DFT results

Formula	Space group	System	Method	Remark	Result	measured
rock-salt indium monoarsenide	-	-	PET-MAD-S 1.6 (machine-learned potential)	-	compression modulus 61 GPa	bulk modulus 40.6 GPa (6-coordinate, high-pressure phase)
CoCu	#59	-	PET-OMat-S (machine-learned potential)	without LO-TO splitting	top zone-centre optical mode 266 1/cm	-
K2VO3	#63	-	PBE+U	-	cell volume per atom 16 A^3/atom	-
PtPdNi2Si4	Pm	-	PBE	-	a-axis length 5.411 Å; unit-cell edge length b 3.473 Å; c-axis lattice parameter 5.874 Å; crystal density 7.991 g/cc; mean nearest-neighbour distance 2.362 Å; angle between the a and c axes of the conventional cell 90.04 degrees	-
ZrSi5N8	I-4	-	r2SCAN	-	theoretical smallest valence-to-conduction band gap at the same k-point 3.975 eV	-
CuPt-ordered Ga2AsSb	R3m	-	r2SCAN	doubtful: it includes the strain energy of another functional's geometry	formation energy -0.3 eV/atom	-
Sr2PbSnO6	#87	under an applied pressure of 6 GPa	HSE06	-	theoretical band gap 2.3 eV	-
InAlAsBi	#25	-	r²SCAN0	-	theoretical smallest valence-to-conduction band gap at the same k-point 0.395 eV	-
CaCl2-type calcium dibromide	#58	+1% [010] uniaxial strain	PET-OMat-S (machine-learned potential)	-	cell volume per atom 34 A^3/atom	unstrained CaBr2 (Pnnm): volume 32.74 Å³/atom (diffraction)
TaNbSe3	#11	+3% [010] uniaxial strain	RPBE	-	D(E) averaged from about 0.2 eV below to about 0.2 eV above EF 0.433 states/eV per atom	-
Ba3B2As4	P212121	at 4 GPa	r2SCAN	-	cell volume per atom 28 A^3/atom	-
InAl2Sb3	#156	-	PBE	-	cell volume per atom 32 A^3/atom	-
D022-TiGa3	#139	-	LDA	-	D(E) averaged from about 0.2 eV below to about 0.2 eV above EF 0.359 states/eV per atom; ⟨vF⟩ 5.492 10⁵ m/s	-
CdHgZnTe3	Imm2	-	Stillinger-Weber (force field)	-	lowest optical phonon frequency at Γ (imaginary shown as negative) 48.47 1/cm	-
NiAl2In	#10	+2.4% (001) biaxial strain, out-of-plane dimension fixed	PBE	-	mean in-plane stress σ∥ (positive = tensile) 3.563 GPa	-
YAlTaNbO8	P2	+2% uniaxial strain along [010]	SevenNet-0 (machine-learned potential)	-	cell volume per atom 12 A^3/atom	-